Ni4CoAl5 in P4/mmm / r2SCAN (remark: doubtful) / D(E) averaged from about 0.2 eV below to about 0.2 eV above EF: 0.426 states/eV per atom
TiNb₄C₄ in I4/m, tetragonal, +2% uniaxial strain along [110], other dimensions held / HSE03 / D(E) averaged from about 0.2 eV below to about 0.2 eV above EF: 0.400 states/eV per atom
C₁₀H₁₀Br₂CdN₆O₂ in P1̄, triclinic / LDA (remark: doubtful) / conduction-band effective mass: 4.26 m0
SrPt₃B in P4mm, tetragonal, on the lattice of CaPt3B / PET-OMat-S (machine-learned potential) / incompressibility: 184 GPa
BaGa₂B₂Se₇ in R32, rhombohedral / MACE-MPA-0 (machine-learned potential) (remark: without LO-TO splitting) / highest optical phonon frequency at Γ: 677 1/cm
Zn₃Hg₅Se₄Te₄ in Cm, monoclinic, Cm order with 58% unlike pairs / HSE06 / calculated band-gap energy: 0.2 eV
Pb₈S₃Se₄Te in P4/mmm, tetragonal / SCAN (remark: doubtful: the gap is so narrow that the bands may be inverted) / conduction-band effective mass: 0.15 m0
Sn₄Pb₂S₃Te₃ in Pm, monoclinic / M11 (remark: doubtful) / calculated direct band gap: 3.817 eV
NbSi₄C₅ in R3m, rhombohedral / MACE-MPA-0 (machine-learned potential) (remark: without LO-TO splitting) / highest optical phonon frequency at Γ: 828 1/cm
Ti₂Fe₂Ir₂SnAl in P4̄m2, tetragonal, -2% uniaxial strain along [110] / r2SCAN / net magnetization: 0.1 Bohr magnetons per atom
C₁₂H₁₂CrO₆ in R3, rhombohedral, at 0.5 GPa / PET-OMAD-S+D3(BJ) (machine-learned potential) / atomic volume: 9 A^3/atom; vs experimental value: C12H12CrO6 (R3) at ambient pressure: volume 10.30 Å³/atom (293 K, diffraction)
UAu2Si2 in P4/nmm / BEEF-vdW (remark: not the ground state) / heat of formation: -0.2 eV atom⁻¹
Na₂SeO₄ in Cmcm, orthorhombic, -1.5% uniaxial strain along [010] / r2SCAN / unit-cell parameter a: 5.887 angstrom / b-axis length: 9.056 angstrom / cell parameter along the c axis: 7.100 angstrom / mass density: 3.315 g/cm3 / average nearest-neighbor distance ⟨dNN⟩: 1.832 angstrom / smallest first-neighbour distance of oxygen: 1.642 angstrom; vs experimental value: unstrained Na2SeO4 (orthorhombic, Fddd): density 3.213 g/cm³
MnPb₂ in I4/mcm, tetragonal / LDA (remark: not the ground state) / second-order elastic constant C13: 39.81 GPa / second-order elastic constant C33: 115.7 GPa / second-order elastic constant C44: 27.13 GPa / highest phonon frequency at q = 0 for the cell used in the calculation: 176.1 1/cm / maximum atom-resolved spin moment: 2.800 μB / orbital magnetic moment μL of the most magnetic species: 0.082 μB
BaLa₄Y₄ in I4/mmm, tetragonal / HSE06 / D(E) averaged from about 0.2 eV below to about 0.2 eV above EF: 1.359 states/eV per atom
ZrWSnS₆ in Cm, monoclinic / OFR2 (remark: doubtful) / D(E) averaged from about 0.2 eV below to about 0.2 eV above EF: 0.360 states/eV per atom
Fe₅Ge₂ in C2/m, monoclinic, spins ferromagnetic / vdW-DF-cx / D(E) averaged from about 0.2 eV below to about 0.2 eV above EF: 0.856 states/eV per atom / spin polarisation in the vicinity of the Fermi level: -48.79 % / maximum atom-resolved spin moment: 2.342 μB
VNbC₂ in P6̄m2, hexagonal, at 5 GPa / r2SCAN / atomic volume: 10 A^3/atom
Ca₂Ni₂O₅ in P4/mmm, tetragonal / SCAN / D(E) averaged from about 0.2 eV below to about 0.2 eV above EF: 0.250 states/eV per atom
Au₅AsS₄ in P1̄, triclinic / PBEsol / heat of formation: 0.0 eV atom⁻¹
Pt₈Al in I4/mmm, tetragonal, -3% uniaxial strain along [001] / GFN1-xTB (tight binding) / atomic volume: 16 A^3/atom
Fe3Pt4Cu in P4/mmm / LDA (remark: doubtful: it includes the strain energy of another functional's geometry) / heat of formation: -0.2 eV atom⁻¹
C₆H₅FN₂ in P1̄, triclinic, at 4.5 GPa / HSE06+D3(BJ) / calculated direct band gap: 4.302 eV
Nb₂O₅ in P1̄, triclinic, at 12 GPa / LDA / calculated band-gap energy: 2.2 eV; vs experimental value: Nb2O5 (amorphous) at ambient pressure: band gap 3.4 eV